Computed values

Crystal & Space group & System & Functional & Remark & Result & experiment \\
\hline
hexagonal diamond silicon & - & +1.2% [1-100] uniaxial strain & DFT-PBEsol & without LO-TO splitting & highest phonon wavenumber at q = 0 (without LO–TO splitting) 501 cm-1 & unstrained Si (4-layer polytype, P63/mmc): highest zone-centre phonon 516 cm⁻¹ (powder, Raman at room temperature) \\
Hg$_{3}$S$_{2}$Se & P3m1 & - & DFT (LDA) & - & average volume per atom 25.8 Å³/atom & - \\
Ag$_{3}$Sb & P-6m2 & (0001) plane strained biaxially by +1% & vdW-DF2 & doubtful & N(E) within ~0.2 eV of E$_{F}$ 0.402 states/eV per atom; average Fermi velocity 8.623 10⁵ m/s & - \\
EuZn2Ge2 & P4/nmm & - & PBE+U & - & cell length a 4.362 Å; c-axis length 10.80 Å & a = 4.309, c = 10.793 Å (single crystal, single-crystal X-ray diffraction) \\
cubic calcium metasilicate perovskite & - & - & DFT-r2SCAN & - & formation enthalpy -3.12 eV/atom & CaSiO3 (wollastonite, P-1): formation enthalpy -1567.3 kJ/mol (298 K) \\
Al$_{3}$AsSb$_{2}$ & Imm2 & - & DFT-PBEsol & - & average volume per atom 26.9 Å³/atom & - \\
ordered Ge$_{0.5}$Si$_{0.5}$O$_{2}$ & C2 & 3 GPa & PET-OMat-S (machine-learned potential) & - & average volume per atom 14.5 Å³/atom & - \\
chromium sulfur bromide (CrSBr) & Pmmn & 6 GPa & DFT (LDA) & - & net magnetic moment μ 1.00 μ_B/atom & CrSBr (orthorhombic layered van der Waals, Pmmn) at ambient pressure: saturation moment per atom 0.9167 μB (single crystal, in a saturating field, magnetization) \\